formula, space group, method, remark, result, expt.
h-holmium manganite, -, r2SCAN meta-GGA, 4f moments left out; the magnetic order is undecided, largest atomic moment 3.17 μB; magnetisation 0.26 T; lead of parallel spins over the best other order -46 meV per magnetic atom, -
Rb2HgF2, P4/nmm, HSE06 hybrid DFT, -, calculated least direct gap 2.29 eV, -
CaFe2S4, I422, r2SCAN meta-GGA, -, magnetic moment 0.00 μB per atom, -
La2Mn2GaGe3, I-4m2, r2SCAN meta-GGA, -, energy above competing phases 14 meV/atom; states at Fermi level 0.36 per eV per atom, -
thallium monofluoride, P4/nmm, r2SCAN+rVV10, -, calculated excess of a free layer's least direct gap over its band gap 0.05 eV; depth of a free layer's highest filled level below the vacuum's 6.11 eV; step in the vacuum level across a free layer 0.00 eV; calculated excess of a free layer's band gap over the crystal's 0.89 eV; net moment of a free layer 0 μB per nm², -
silver orthothiophosphate, I-43m, r2SCANh, -, magnetic moment 0.00 μB per atom, -
Ra2BiO3I, P21, HSE06 hybrid DFT, -, calculated least direct gap 4.73 eV, -
LuScN2, R-3m, r2SCAN meta-GGA, -, density 8.35 g/cm³; energy above competing phases 22 meV/atom; cohesive energy 6.59 eV/atom, -
lead manganite, Pnma, r2SCAN+U, -, magnetic moment 0.60 μB per atom, -
manganese(II) metaphosphate, C2, DFT (PBE), -, volume 22.8 Å³ per atom, MnP2O6 (C2/c): volume = 12.59 Å³/atom (diffraction)
RbCuTiTe3, P21/m, HSE06 hybrid DFT, -, calculated band gap 0.28 eV, -
1T-zirconium(IV) selenide, -, r2SCAN+rVV10, -, magnetic moment 0.00 μB per atom, -
Cu3Hg(OH)6Cl2, R-3m, r2SCAN+rVV10, -, largest atomic moment 0.68 μB; magnetisation 0.00 T; lead of parallel spins over the best other order -33 meV per magnetic atom, -
Li3Ni2RuO6, C2, PBE0, -, calculated least direct gap 3.25 eV; density 5.24 g/cm³, -
LiBaBi, P63/mmc, r2SCAN meta-GGA, -, bulk modulus 29 GPa; shear modulus 23 GPa; Young's modulus 55 GPa, -
EuBiO4, Fddd, r2SCAN+rVV10, the magnetic order is undecided, magnetic moment 0.00 μB per atom, -